With GGA-PBEsol, we obtain for Na₃Ag₂AuF₆ [C2/m, No. 12] (+1.6% biaxial strain in the (001) plane) a static dielectric constant of 5.8.
Experimentally, LiNb3O8 (P21/c) has a static permittivity of 34. Calculations on LiNb₃O₈ (lithium triniobate) [C2/c, No. 15] with GGA-PBEsol yield a static dielectric constant of 31.6.
Calculations on Ga3AlP2As2 [Fmm2] (+3.6% shear strain between [010] and [001]) with GGA-PBEsol (remark: doubtful) yield a static dielectric constant of 13.2.
When unstrained MgMoO4 (C2/m) is measured, the static permittivity is 7 (polycrystal, microwave measurement). With r²SCAN, we obtain for wolframite-type MgMoO4 [P2/c] (-1.2% biaxial strain in the (001) plane) a static dielectric constant of 14.6.
With GGA-PBEsol, we obtain for Na₂CaSnSTe₃ [Cm, No. 8] (+1% biaxial strain in the (100) plane) (remark: doubtful) a static dielectric constant of 8.0.
In the lab, CuAlSe2 (I-42d) shows a static permittivity of 8.28 (in the basal plane, polarised infrared reflectivity). With GGA-PBEsol, we obtain for CuAlSe₂ (copper aluminum diselenide) [P4₂/m, No. 84] a static dielectric constant of 7.3.
Calculations on Ca₃ZnO₄ [Pm, No. 6] with GGA-PBEsol yield a static dielectric constant of 11.9.
With GGA-PBEsol, we obtain for KNa7Se4 [P-43m] a static dielectric constant of 7.7.
With r²SCAN, we obtain for Ru₃As₇P₅ [P1, No. 1] (+3% uniaxial strain along [010]) (remark: doubtful) a static dielectric constant of 21.9.
Calculations on LaLuSi₂O₇ [C2, No. 5] (on the lattice of YLuSi2O7) with GGA-PBEsol yield a static dielectric constant of 11.0.
With r²SCAN, we obtain for Na₂PbHgCl₆ [R3, No. 146] (+1.5% uniaxial strain along [1-100]) a static dielectric constant of 12.6.
With GGA-PBEsol, we obtain for SiGeO4 [Cc] (+1.6% biaxial strain in the (001) plane) a static dielectric constant of 4.6.